With PBEsol, we obtain for AtHfN [#59] a computed electronic band gap of 1.0 eV.
With PBEsol, we obtain for RuSi [P21/c] (on the lattice of FeSi) a computed electronic band gap of 0.0 eV. Experiment gives unstrained RuSi (P213) a band gap of 0.26 eV (electrical transport).
With HSE06+D3(BJ), we obtain for HfMo2S8 [#164] a computed electronic band gap of 1.1 eV.
With HSE06, we obtain for Ca3SrTa2O9 [P-3m1] a computed electronic band gap of 4.6 eV.
Calculations on AuPt3Sn8 [#148] (at 1.5 gigapascals) with r2SCAN yield a computed electronic band gap of 0.0 eV.
Calculations on BaCdClP [#160] (at the lattice parameters of BaSrPCl) with HSE06 yield a computed electronic band gap of 1.7 eV.
Calculations on a sheet of TiSn3Se8 with r2SCAN yield a computed electronic band gap of 0.2 eV.
With HSE06, we obtain for Mo2Se2Te4Zr [#156] a computed electronic band gap of 0.0 eV.
With PBEsol+SOC, we obtain for CrTe5 [#63] a computed electronic band gap of 0.0 eV.
Calculations on Br2I2Li2Zn [#1] (ε_[010] = +1%, uniaxial) with HSE06 yield a computed electronic band gap of 4.5 eV.
With HSE12, we obtain for C6F4I2 [#14] (at 0.5 gigapascals) a computed electronic band gap of 4.4 eV.
Calculations on Bi2O6Pb [#162] with HSE12 yield a computed electronic band gap of 1.5 eV. In the lab, it shows an optical gap of 1.92 eV (PbSb2O6 type, diffuse reflectance).
With MGGAC, we obtain for 4H-SnS2 [P63mc] a computed electronic band gap of 2.1 eV. Experiment gives SnS2 (P63mc) a band gap of 2.22 eV (4-layer polytype, optical absorption).
Calculations on CrPtF6 [P-1] (on the lattice of CuPtF6) with PBEsol yield a computed electronic band gap of 0.3 eV.
With HSE06, we obtain for AgCu2Pt [#10] a computed electronic band gap of 0.0 eV.
With PBE0, we obtain for CoO2S2Sr2Zn [#156] a computed electronic band gap of 3.7 eV.